Calculations on a sheet of InGa5Te6 (indium gallium telluride) (both in-plane lattice constants changed by +1.2%) with DFT-PBEsol yield an ionization potential (IP) of 5.1 eV.
With DFT-PBEsol, we obtain for nitratine (sodium nitrate) (space group R-3c, No. 167) (+0.75% equibiaxial strain in (0001)) a lattice strain perpendicular to the (0001) planes of -0.813 %.
Calculations on B2 NiAl (space group Pm-3m) (-1% biaxial strain in the (001) plane) with DFT-PBE yield a density of states N(E) averaged over approximately EF ± 0.2 eV of 0.423 states/eV per atom, a ⟨vF⟩ of 7.245 10⁵ m/s, a strain energy per atom of 0.753 meV/atom and a mean in-plane stress (negative in compression) of -1.055 GPa.
Calculations on Au4Li intermetallic (space group R-3m, No. 166) (-1.5% equibiaxial strain in (0001)) with DFT-PBE yield a density of states N(E) averaged over approximately EF ± 0.2 eV of 0.274 states/eV per atom, a strain energy per atom of 3.245 meV/atom and a mean in-plane stress (negative in compression) of -2.025 GPa.
Calculations on Pb2SSe (space group P2/m, No. 10) (+2% equibiaxial strain in (010)) with DFT-PBEsol yield a unit cell dimension a of 7.497 Å, a lattice constant b of 4.182 Å, a lattice parameter c of 10.60 Å, a theoretical density of 7.875 g/cc, an average nearest-neighbor distance of 2.994 Å and a smallest first-neighbour distance of selenium of 3.033 Å.
With DFT-r2SCAN, we obtain for TiMoSi (titanium molybdenum silicide) (space group F-43m, No. 216) a density of states N(E) averaged over approximately EF ± 0.2 eV of 0.838 states/eV per atom and a ⟨vF⟩ of 2.268 10⁵ m/s.
Calculations on Zr4C3N (space group R-3m, No. 166) with PET-OMAD-S (machine-learned potential) yield an average volume per atom of 12 Å³/atom.
With PBE+D3(BJ), we obtain for hafnium tetrachloride (space group P2/c, No. 13) an average volume per atom of 27 Å³/atom. As measured, HfCl4 (P2/c) has a volume of 27.35 Å³/atom (diffraction).
Calculations on a sheet of WTe2 (-0.75% biaxial strain in its plane) with DFT (LDA) yield a directionally averaged hole effective mass (harmonic mean) of 0.429 m_e.
Calculations on Cd2Zn3O5 (cadmium zinc oxide) (space group Immm, No. 71) (pressurized to 4 GPa) with DFT-PBE yield a unit cell dimension a of 3.097 Å, a lattice constant b of 4.191 Å, a lattice parameter c of 18.14 Å, a theoretical density of 7.066 g/cc, an average nearest-neighbor distance of 2.069 Å and a mean bond length between the Cd site and its 8 nearest neighbours of 2.539 Å.
With PET-MAD-S 1.6 (machine-learned potential), we obtain for Si4Ge3C (space group P-43m, No. 215) (-3% equibiaxial strain in (001)) a strain energy per atom of 18.52 meV/atom and a mean in-plane stress (negative in compression) of -5.596 GPa.
With revPBE, we obtain for Hf2AlC3 (space group P-3m1) a density of states N(E) averaged over approximately EF ± 0.2 eV of 0.439 states/eV per atom.
With DFT-PBEsol, we obtain for Sn2SiGe3 (space group P3m1) an enthalpy of formation of 0.1 eV per atom.
With DFT-PBE, we obtain for Al4P3As (space group Amm2) a directionally averaged hole effective mass (harmonic mean) of 0.307 m_e.
With DFT-r2SCAN, we obtain for IrRhAl2 (space group P4/mmm) (-1% biaxial strain in the (001) plane) a lattice strain perpendicular to the (001) planes of 1.041 %.
Calculations on MnFeNi6 intermetallic (space group P4/mmm, No. 123) with WC yield a net magnetization of 1.2 Bohr magnetons per atom.
Calculations on Y3Ge6N11 (space group P4bm, No. 100) with DFT-PBEsol yield a calculated band gap Eg of 2.7 eV.
Calculations on GaAlN2 (gallium aluminum nitride) (space group P3m1, No. 156) (P3m1 atomic arrangement with 17% mixed pairs) with DFT-PBE (remark: doubtful: it includes the strain energy of another functional's geometry) yield an E_rel (reference: P3m1 ordering, 33% unlike pairs) of -0.221 meV/atom.
With DFT-PBEsol, we obtain for double perovskite cesium silver indium bromide a theoretical density of 4.944 g/cc, an average nearest-neighbor distance of 2.935 Å, a unit cell dimension a of 10.91 Å and a mean bond length between the In site and its 6 nearest neighbours of 2.696 Å. In the lab, it shows a = 11 Å (cubic double perovskite, powder, XRD).
Calculations on HfZrV2O8 (hafnium zirconium vanadium oxide) (space group C222, No. 21) with CHGNet 0.3.0 (machine-learned potential) yield an average volume per atom of 13 Å³/atom.
With DFT-PBEsol, we obtain for GeSi3 (space group P-4m2, No. 115) a Debye temperature ΘD from the average sound velocity of 520.9 K.
With DFT-PBEsol, we obtain for Sc2Pd3Al3 intermetallic (space group P-4m2, No. 115) (+2.25% biaxial (001) strain at constant perpendicular cell length) an average nearest-neighbor distance of 2.831 Å, a smallest first-neighbour distance of scandium of 2.830 Å and a maximum first-shell Sc–neighbour separation r_max of 2.945 Å.
With PET-OMat-S (machine-learned potential), we obtain for CrCo2Al (space group Fm-3m) (+2.4% biaxial strain in the (001) plane, other dimensions held) a strain energy per atom of 17.38 meV/atom and a mean in-plane stress (negative in compression) of 9.553 GPa.
Calculations on TaMoIr3Co3 intermetallic (space group Amm2, No. 38) with MACE-MPA-0 (machine-learned potential) yield a lowest q = 0 optical phonon frequency ν_opt (minus sign if imaginary) of 90.80 cm⁻¹.
With SCAN, we obtain for Ba2LaFe3O9 (barium lanthanum iron oxide) (space group P-3m1, No. 164) (pressurized to 10 GPa) a density of states N(E) averaged over approximately EF ± 0.4 eV of 0.234 states/eV per atom, a spin polarisation near the Fermi level of -22.66 % and a largest local spin magnetic moment μ_spin of 3.273 Bohr magnetons.
Calculations on B4N3P (space group Imm2, No. 44) with DFT (LDA) (remark: doubtful: it includes the strain energy of another functional's geometry) yield an enthalpy of formation of -0.8 eV per atom.
Calculations on L12 FeNi3 with EAM (force field) (remark: without LO-TO splitting) yield a highest-frequency Γ mode without LO–TO splitting of 311 cm⁻¹.
With rev-vdW-DF2, we obtain for TaHfSe4 (tantalum hafnium selenide) (space group P-6m2, No. 187) a stiffness matrix element C33 of 42.75 GPa, a stiffness matrix element C44 of 13.88 GPa and a VRH Poisson's ratio of 0.260.
Calculations on Mo2Se3Te (space group Imm2, No. 44) (+1.5% equibiaxial strain in (010)) with DFT (LDA) yield an effective mass of electrons of 0.69 m_e.
With DFT-r2SCAN, we obtain for YGaO3 (space group R32) a stiffness matrix element C33 of 227.1 GPa, a stiffness matrix element C44 of 63.14 GPa, a VRH Poisson's ratio of 0.332, a longitudinal sound speed in the polycrystalline material of 6.885 km s⁻¹, a transverse wave speed cT in a polycrystalline solid of 3.456 km s⁻¹ and a Debye temperature ΘD from the average sound velocity of 503.6 K.
Calculations on zinc-blende indium antimonide with optB88-vdW (remark: doubtful) yield a Vickers hardness predicted by an empirical model of 2.801 GPa, a longitudinal sound speed in the polycrystalline material of 3.434 km s⁻¹, a transverse wave speed cT in a polycrystalline solid of 1.865 km s⁻¹ and a Debye temperature ΘD from the average sound velocity of 186.2 K. Measurements on it find a Vickers hardness of 2.2 GPa (sphalerite, 50 g load), a longitudinal speed of sound of 3.59 km/s (293 K), a transverse speed of sound of 1.91 km/s (293 K) and a Debye temperature of 206 K (zinc blende, average value).
With DFT-HSE06, we obtain for GeSSe (space group Cc, No. 9) (-1% strain applied along the [001] axis) a calculated lowest direct bandgap of 2.904 eV.